Simulation summary

Mg2CuInSe4 [I-42m], on the lattice of Mg2CuGaSe4 by evGW@r²SCAN => computed smallest direct gap 1.983 eV
trigonal S4 Te2 Zr3 [P3̄m1], biaxially strained by -0.5% in the (0001) plane by rVV10 (remark: without LO-TO splitting) => highest optical phonon frequency at Γ 309 cm-1
hexagonal Ba1 Ga1 Pt1 [P6₃/mmc] by vdW-DF2 => average volume per atom 29.5 Å3/atom
cubic In1 Pt1 Zr6 [Pm3̄] by r2SCAN => dimensionless electron–phonon coupling λel-ph 0.857, electronic mean free path ℓ at 300 K 1.825 nm
monoclinic O4 Sn1 Sr2 [P2₁/m], under 4 GPa pressure by DSH => computed energy band gap 6.01 eV [lab value: O4 Sn1 Sr2 (Cmce) at ambient pressure: optical gap 4.6 eV (roughly, at an unstated temperature, by optical absorption)]
cubic K₂LiAlH₆ by LDA => lowest zone-centre optic mode frequency (negative when imaginary) 162.1 cm-1, one-third of the trace of the high-frequency dielectric tensor 3.819, mean long-wavelength refractive index 1.954, optical anisotropy Δn (ne − no) 0.000
orthorhombic K2 O4 P1 Tl1 [Imm2] by AM05 (remark: doubtful) => effective mass of electrons 1.11 m₀
A-type Y₂O₃ [P3̄m1], applied [0001]–[112̄0] shear of +3.6% by r2SCAN => lowest zone-centre optic mode frequency (negative when imaginary) 139.5 cm-1, one-third of the trace of the high-frequency dielectric tensor 4.113, mean long-wavelength refractive index 2.028 [lab value: unstrained Y2O3 (Ia-3): electronic permittivity 3.72 (square of refractive index), refractive index 1.9 (infrared material)]
trigonal C2 In2 W1 Zr3 [P3m1] by LDA (remark: doubtful: it includes the strain energy of another functional's geometry) => heat of formation -0.57 eV per atom
rhombohedral Mn1 Ta2 V3 [R3̄m], same cell size and shape as Zr₂V₃Mn by r2SCAN (remark: without LO-TO splitting) => highest optical phonon frequency at Γ 356 cm-1
trigonal Ga1 Ge1 P1 [P3m1] by r²SCAN+SOC (remark: doubtful) => effective mass of electrons 0.17 m₀
monoclinic ordered Sc₀.₅Al₀.₅N [Cm], same cell size and shape as ScGaN₂ by HSE06 => lowest zone-centre optic mode frequency (negative when imaginary) 160.8 cm-1
cubic Ag1 In1 Mg1 Pd1 [F4̄3m] by SCAN => D(E) averaged from about 0.2 eV below to about 0.2 eV above EF 0.280 states/eV per atom, Fermi velocity averaged over the Fermi surface 12.46 10⁵ m/s
Hg2Be4S3Se3 [P3m1] by SevenNet-0 (machine-learned potential) => C44 22.96 GPa, VRH Poisson's ratio 0.314, polycrystalline longitudinal elastic wave velocity vl 4.180 km/s, aggregate shear-wave velocity VS 2.176 km/s, ΘD (elastic) 267.3 K
triclinic Br3 Cl1 O1 Rb1 V1 [P1] by PBEsol => aggregate shear-wave velocity VS 1.122 km/s, ΘD (elastic) 123.1 K
rhombohedral Ga1 S1 [R3̄m], applied [11̄00]–[0001] shear of +1.12% by rev-vdW-DF2 => E(ε) − E(0) 0.082 meV atom⁻¹, tangential stress 0.106 GPa
tetragonal Bi2 Mn2 Sr1 [I4/mmm], under 0.5 GPa pressure by HSE06 => computed smallest direct gap 0.946 eV, largest single-site spin moment (m_max) 4.568 Bohr magnetons
trigonal B1 Ga1 In1 P3 [P3m1], under uniaxial strain of -1% in the [0001] direction by HSE06 => computed smallest direct gap 0.890 eV
orthorhombic Cs1 Cu2 O4 Rb3 [Amm2] by PBEsol => net spin moment 0.20 Bohr magnetons per atom
Pt, +3% [001] uniaxial strain, lateral dimensions fixed by r2SCAN => D(E) averaged from about 0.2 eV below to about 0.2 eV above EF 1.818 states/eV per atom, Fermi velocity averaged over the Fermi surface 4.180 10⁵ m/s, unscreened plasma energy averaged over polarisation directions 8.652 eV, in-plane Drude plasma frequency 8.652 eV, Drude ħω_p (c-axis component) 8.654 eV, ⟨ρλ⟩ (orientational average) 3.718 10⁻¹⁶ Ω m² [lab value: unstrained Pt (Fm-3m): plasma energy 5.1 eV, plasma energy 6.6 eV (300 K, infrared Drude fit); unstrained Pt (fcc, Fm-3m): plasma energy 5.15 eV (optical)]
stannite-type Cu₂HgGeS₄ by r2SCAN => lattice parameter a 5.507 Å, unit-cell edge length c 10.49 Å, density ρ 5.515 g/cm³, mean nearest-neighbor separation 2.304 Å, shortest S–X distance (X in the first shell) 2.254 Å, largest S–ligand distance in the first coordination shell 2.567 Å [lab value: a = 5.487, c = 10.542 Å (diffraction), density 5.5339 g/cm³ (low-temperature tetragonal, calculated from X-ray cell)]
orthorhombic Al2 Ga1 N4 Y1 [Pmm2], under uniaxial strain of +2.4% in the [010] direction by r²SCAN+D3(BJ)-ATM => average volume per atom 12.2 Å3/atom
monoclinic Cd1 Pb1 S1 Se1 [C2/m] by LDA => lowest zone-centre optic mode frequency (negative when imaginary) 52.92 cm-1
rhombohedral Cd1 S1 Se1 Zn1 [R3m] by HSE06 => computed smallest direct gap 1.807 eV [lab value: Cd0.5Zn0.5S0.5Se0.5 (wurtzite, P63mc): band gap 2.45 eV (film, 300 K, optical transmission)]
monoclinic Au2 Rb2 Te4 Th1 [C2/m] by r2SCAN (remark: doubtful) => one-third of the trace of the high-frequency dielectric tensor 6.567, mean long-wavelength refractive index 2.563
tetragonal Hg4 S1 Se1 Te2 [I4̄2m] by PBEsol (remark: without LO-TO splitting) => highest optical phonon frequency at Γ 234 cm-1
cubic Fe3 Ge1 [Pm3̄n] by PBEsol+SOC => D(E) averaged from about 0.2 eV below to about 0.2 eV above EF 0.640 states/eV per atom, largest single-site spin moment (m_max) 2.402 Bohr magnetons, magnitude of the largest atomic orbital magnetic moment 0.061 Bohr magnetons [lab value: Fe3 Ge1 (Pm-3m): ordered moment 2.2 μB (for Fe, magnetization and Mossbauer spectroscopy)]
tetragonal Fe1 N1 Sr1 [P4/nmm] by HSE06 => net spin moment 1.05 Bohr magnetons per atom
gamma′-Ni₃Al [Pm3̄m], biaxially strained by +2.4% in the (110) plane by SevenNet-l3i5 (machine-learned potential) (remark: without LO-TO splitting) => highest optical phonon frequency at Γ 319 cm-1
tetragonal Pb1 Te3 [P4/mmm], same cell size and shape as SnTe₃ by PBEsol (remark: doubtful: the k-mesh, or the interpolation on it, may be too coarse) => D(E) averaged from about 0.2 eV below to about 0.2 eV above EF 0.423 states/eV per atom, Fermi velocity averaged over the Fermi surface 10.92 10⁵ m/s
cubic Ag4 Al1 Ca1 [F4̄3m] by MACE-MPA-0 (machine-learned potential) => bulk modulus B 59 GPa
SnSi7 [Cm], +1.6% biaxial strain in the (001) plane, other dimensions held by B3PW91 => computed smallest direct gap 1.618 eV